GGA-PBEsol run on tetragonal ordered Mg0.6Zn0.4Te (space group I-4m2), +2.25% uniaxial strain along [001] finished: mean atomic volume = 31.3 Å3/atom
GW (G0W0@HSE06) run on monoclinic In3Ga2P2Sb3 (space group C2), -0.8% biaxial strain in the (010) plane finished: theoretical energy gap = 1.00 eV
PET-MAD-S 1.6 (machine-learned potential) run on monoclinic SnHg2TeSSe (space group P21) finished: lowest optical-branch frequency at the BZ center (negative for an imaginary mode) = 25.51 cm^-1
GGA-PBEsol run on cubic Rb2LiGaF6 (space group Fm-3m) finished: formation energy from the elements = -2.85 eV/atom
r²SCAN run on Cd3AsBr3 (space group Pm) finished: orientationally averaged effective hole mass (harmonic average) = 0.288 m_e
MACE-MPA-0 (machine-learned potential) run on ZrIrGe (space group P-6m2) (remark: without LO-TO splitting) finished: highest optical phonon frequency at Γ = 215 cm^-1
optPBE-vdW run on hexagonal LiZnP (space group P63mc) finished: orientationally averaged effective hole mass (harmonic average) = 0.230 m_e
r2SCANh run on HfS2 (space group R-3m) finished: theoretical energy gap = 1.82 eV [measured: HfS2 (1T, CdI2-type, P-3m1): band gap = 1.99 eV (300 K, optical absorption)]
HSE run on NbAgGa2 (space group P4/mmm) finished: formation energy from the elements = -0.22 eV/atom
GGA-PBEsol run on HfNb2Pt (space group P42/mmc), on the lattice of TiNb2Pt finished: DOS within ~0.2 eV of E_F = 0.664 states/eV per atom
GGA-PBEsol run on tetragonal Ti4CuGa (space group I422) finished: product of resistivity and electron mean free path in the ab plane = 18.17 10⁻¹⁶ Ω m², out-of-plane (c-axis) ρλ product = 10.80 10⁻¹⁶ Ω m², Hill-averaged Poisson ratio = 0.367, longitudinal wave velocity of the polycrystalline aggregate = 5.597 km s⁻¹, transverse elastic wave velocity in the polycrystal = 2.563 km s⁻¹, Debye temperature from elastic constants = 344.4 K
GGA-PBEsol run on cubic LiAg3ZrSe4 (space group P-43m) finished: K_0 = 35 GPa
PET-OMAD-S+D3(BJ) (machine-learned potential) run on rhombohedral ordered AlP0.5Sb0.5 (space group R3m), -1.5% biaxial strain in the (10-10) plane finished: direction-averaged lattice contribution to the thermal conductivity at 300 K = 22.94 W m-1 K-1, lattice contribution to the thermal conductivity normal to the c axis at 300 K = 24.50 W m-1 K-1, κ_L,c(300 K) = 19.81 W m-1 K-1, mean phonon thermal conductivity κ_ph at 300 K, excluding phonon-isotope scattering = 23.17 W m-1 K-1
r²SCAN run on monoclinic Mg2Si2P3As (space group C2) finished: lowest optical-branch frequency at the BZ center (negative for an imaginary mode) = 113.8 cm^-1, mean clamped-ion dielectric constant = 7.965, n_avg (long-wavelength limit, mean over directions) = 2.822
HSE run on tetragonal LiZn2ScSe4 (space group I-42m), at 1 GPa finished: theoretical direct gap E_g,dir = 3.288 eV
DFT-LDA run on rhombohedral SnHg3ZnTe5 (space group R3m) finished: formation energy from the elements = -0.12 eV/atom
HSE run on hexagonal Hf2InN (space group P63/mmc), +2% biaxial strain in the (11-20) plane finished: DOS within ~0.2 eV of E_F = 0.309 states/eV per atom, strain energy = 12.59 meV per atom, mean biaxial stress (tension positive) = 5.971 GPa
MS0 run on AgInSe2 (space group Pmn21) finished: mean atomic volume = 28.3 Å3/atom [measured: AgInSe2 (I-42d): volume = 27.00 Å³/atom (diffraction)]
r²SCAN run on rhombohedral MgCd2CuO4 (space group R3m) finished: net magnetization = 0.13 μB per atom
PBEsol+DMFT run on tetragonal MnAgZnIn (space group P4mm), -0.75% uniaxial strain along [110] finished: largest long-lived d-shell local moment in the paramagnetic state = 3.301 μ_B, largest instantaneous d-shell magnetic moment = 3.473 μ_B
MS1 run on trigonal InAl5AsSb5 (space group P3m1), at 1.5 GPa finished: mean atomic volume = 28.9 Å3/atom
r²SCAN run on orthorhombic Ti4Pt4Sn3Si (space group Pmm2) finished: ρ = 9.871 g/cm3, mean NN distance = 2.584 Å, lattice parameter a = 4.310 Å, b-axis lattice constant = 8.650 Å, length of lattice vector c = 6.118 Å, mean bond length between the Sn site and its 4 nearest neighbours = 2.682 Å
DFT-LDA run on wurtzite ZnO, +1.6% biaxial strain in the (10-10) plane, other dimensions held finished: strain energy = 5.828 meV per atom, mean biaxial stress (tension positive) = 5.333 GPa
SevenNet-l3i5 (machine-learned potential) run on monoclinic Y6C3Se2S (space group C2/m) finished: transverse elastic wave velocity in the polycrystal = 3.382 km s⁻¹, Debye temperature from elastic constants = 412.6 K
HSE06+D3(BJ) run on Ga2Se2S (space group Cm) finished: formation energy from the elements = -0.69 eV/atom
GGA-PBEsol run on CdSiAsN (space group I212121) finished: formation energy from the elements = -0.20 eV/atom
r²SCAN run on Pd4Ag3Au (space group R-3m) finished: DOS within ~0.4 eV of E_F = 0.513 states/eV per atom, frequency of the highest optical mode at Γ in the computed cell = 201.1 cm^-1, mixing energy relative to PdAg and PdAu in the R-3m structure = -14.64 meV per atom
HSE run on Ti2CuAl5 (space group P4/mmm) finished: DOS within ~0.2 eV of E_F = 0.639 states/eV per atom
r²SCAN run on tetragonal Fr2KBiH2F4 (space group I4/mmm) finished: lattice parameter a = 6.847 Å, length of lattice vector c = 9.578 Å, ρ = 5.711 g/cm3, mean NN distance = 2.507 Å
MACE-MPA-0+D3(BJ) (machine-learned potential) run on tetragonal Ba2ScAgO4 (space group P4/mmm) finished: Voigt–Reuss–Hill shear modulus = 29.46 GPa, Hill-averaged Young's modulus = 79.31 GPa, elastic stiffness constant C11 = 165.1 GPa, elastic stiffness constant C12 = 48.97 GPa, elastic stiffness constant C13 = 40.81 GPa, elastic stiffness constant C33 = 181.8 GPa
r²SCAN run on trigonal Pb3SSe2 (space group P-3m1) (remark: without LO-TO splitting) finished: highest optical phonon frequency at Γ = 202 cm^-1
BLYP run on rhombohedral Zr2InS (space group R3m) finished: theoretical energy gap = 0.00 eV